B₆NbW₂ (space group R-3m) by DFT (r2SCAN) → D(E) averaged from about 0.2 eV below to about 0.2 eV above E_F 0.304 states/eV per atom
Ge₅Sn (space group Cm), under 1.5 GPa pressure by DFT (r2SCAN) → unit-cell edge length a 15.21 angstrom, b 4.071 angstrom, lattice parameter c 9.747 angstrom, D_calc 5.512 g/cm3, average nearest-neighbour interatomic distance 2.470 angstrom, shortest Ge–neighbor distance in the first coordination shell 2.418 angstrom
O₈Pb₂Zr₃ (space group C2/m), +1.5% (010) biaxial strain, out-of-plane dimension fixed by hybrid DFT (HSE06) → average nearest-neighbour interatomic distance 2.127 angstrom, shortest O–neighbor distance in the first coordination shell 2.070 angstrom, distance from oxygen to the furthest atom in its first coordination sphere 2.313 angstrom
As₃NaZn₄ (space group R-3m), -1.6% [11-20] uniaxial strain by DFT (r2SCAN) → atomic volume 20.0 A^3/atom [observed: unstrained As3NaZn4 (R-3m): volume = 20.61 Å³/atom (200 K, diffraction)]
AgCuNi₂Sn₄ (space group P-3m1) by DFT (r2SCAN) → ΔE_f -0.09 eV per atom
NiO₂ (space group P6₃mc) by r2SCAN+D3(BJ) → elastic stiffness constant C44 11.17 GPa, polycrystalline Poisson's ratio ν (Hill average) 0.239
BeCdHgTe₃ (space group P3m1) by DFT (r2SCAN) → atomic volume 31.1 A^3/atom
Ge₃Mo₅ (space group I4/mcm), -0.75% [110] uniaxial strain by PET-OMat-S (machine-learned potential) → energy difference ΔE with respect to the unstrained lattice 0.764 meV atom⁻¹, uniaxial tensile stress (negative in compression) -2.173 GPa